DFT results

compound & space group & case & method & calculated bandgap [eV] & measured \\
\hline
barium zirconium tin oxide Ba$_2$ZrSnO$_6$ & P4/mmm & +2.4% (110) biaxial strain, out-of-plane dimension fixed & DFT (PBEsol) & 2.8 & unstrained BaZr0.5Sn0.5O3 (alloy, Pm-3m): band gap = 4.2 eV (UV-vis diffuse reflectance at room temperature) \\
In6TeO12 & R-3 & - & SCAN & 1.8 & - \\
zinc aluminate (ZnAl$_2$O$_4$) & Fd$\bar{3}$m & same cell size and shape as ZnGa$_2$O$_4$ & DFT (PBEsol) & 3.2 & - \\
niobium tungsten sulfide NbWS$_4$ & P$\bar{6}$m2 & +3% equibiaxial strain in (0001) & SCAN & 0.0 & - \\
C & Fd-3m & -1% biaxial strain in the (001) plane & HSE06+D4 & 5.1 & C (diamond, Fd-3m): band gap = 5.47 eV (undoped) \\
In2Al2S3Se & Pm & - & GW (G₀W₀@PBE) & 2.1 & - \\
PbSi$_5$Ge$_6$ & P3m1 & uniaxial [0001] strain of +2% & SCAN & 0.0 & - \\
zirconium chromium boride ZrCr$_3$B$_2$ & P6/mmm & - & DFT (PBE) & 0.0 & - \\